trigonal S3 Te1 Zn4 in No. 156
functional: DFT (PBEsol)
lattice constant a: 3.911 Å
lattice constant c: 12.86 Å
density: 4.731 g/cm³
mean distance to the nearest neighbour: 2.354 Å

rhombohedral C1 Hf1 N1 Zr1 in No. 160, biaxially strained by -2.25% in the (0001) plane
functional: DFT (PBEsol)
lattice constant a: 3.169 Å
lattice constant c: 16.13 Å
density: 10.50 g/cm³
mean distance to the nearest neighbour: 2.258 Å
shortest distance from Zr to its first shell of neighbours: 2.274 Å
longest distance from Zr to its first shell of neighbours: 2.296 Å

hexagonal As1 K1 Sn1 in No. 186
functional: DFT (r2SCAN)
lattice constant a: 4.138 Å
lattice constant c: 12.81 Å
density: 4.067 g/cm³
mean distance to the nearest neighbour: 2.921 Å
measured: a = 4.1, c = 12.824 Å (298 K, powder XRD)

orthorhombic Cu1 O6 Sr2 Tl2 in No. 64, uniaxial strain ε = -0.8% along [010]
functional: DFT (PBEsol)
lattice constant a: 5.289 Å
lattice constant b: 22.33 Å
lattice constant c: 5.326 Å
density: 7.852 g/cm³
mean distance to the nearest neighbour: 2.102 Å
shortest distance from Tl to its first shell of neighbours: 2.038 Å

monoclinic Au2 Bi1 S4 Sb1 in No. 9, uniaxial strain ε = +1.5% along [001]
functional: DFT (PBE)
remark: doubtful: the cell may not be fully relaxed
lattice constant a: 18.69 Å
lattice constant b: 4.222 Å
lattice constant c: 14.42 Å
density: 5.184 g/cm³
longest distance from Bi to its first shell of neighbours: 2.928 Å
mean transverse strain: -0.302 %

cubic Ca1 Mo1 O6 Sr2 in No. 225, at p = 6 GPa
functional: DFT (PBEsol)
lattice constant a: 8.107 Å
density: 5.078 g/cm³
mean distance to the nearest neighbour: 2.113 Å
shortest distance from O to its first shell of neighbours: 1.890 Å
longest distance from O to its first shell of neighbours: 1.890 Å
change in volume: -4.200 %

trigonal Se8 Sn1 Ti2 V1 in No. 164, biaxially strained by -3.6% in the (0001) plane
functional: PBE+D3(BJ)
lattice constant a: 3.438 Å
lattice constant c: 24.15 Å
density: 6.026 g/cm³
mean distance to the nearest neighbour: 2.553 Å
shortest distance from Se to its first shell of neighbours: 2.500 Å
longest distance from Se to its first shell of neighbours: 2.641 Å

perovskite-type Mn4C, biaxially strained by -3% in the (111) plane
functional: DFT (PBE)
remark: doubtful
lattice constant a: 3.726 Å
density: 7.454 g/cm³
mean distance to the nearest neighbour: 2.008 Å
shortest distance from Mn to its first shell of neighbours: 1.863 Å
longest distance from Mn to its first shell of neighbours: 2.681 Å
strain normal to the (111) plane: 2.215 %
measured: unstrained Mn4C (Pm-3m): a = 3.873 Å (X-ray powder diffraction)

cubic Eu1 P1 Rh1 in No. 198
functional: PBE+U
lattice constant a: 6.320 Å

hexagonal C2 Si1 Ta1 in No. 186, uniaxial strain ε = -2.25% along [1-100]
functional: DFT (PBEsol)
lattice constant a: 3.142 Å
lattice constant c: 11.10 Å
density: 8.045 g/cm³
mean distance to the nearest neighbour: 1.939 Å
shortest distance from Ta to its first shell of neighbours: 2.030 Å
longest distance from Ta to its first shell of neighbours: 2.157 Å

Zn2GaAl3O8 in Cm, +1.6% biaxial strain in the (100) plane
functional: DFT (PBEsol)
lattice constant a: 16.95 Å
lattice constant b: 3.140 Å
lattice constant c: 5.438 Å
density: 4.726 g/cm³
mean distance to the nearest neighbour: 1.917 Å
shortest distance from Ga to its first shell of neighbours: 1.842 Å

orthorhombic LiCH3O3 in No. 33
functional: r²SCAN+D3(BJ)
lattice constant a: 9.895 Å
lattice constant b: 6.235 Å
lattice constant c: 4.779 Å
density: 1.576 g/cm³
mean distance to the nearest neighbour: 1.197 Å
measured: a = 9.974, b = 6.41, c = 4.833 Å (single crystal, 110 K, high-resolution single-crystal X-ray diffraction, on the paper's own axes)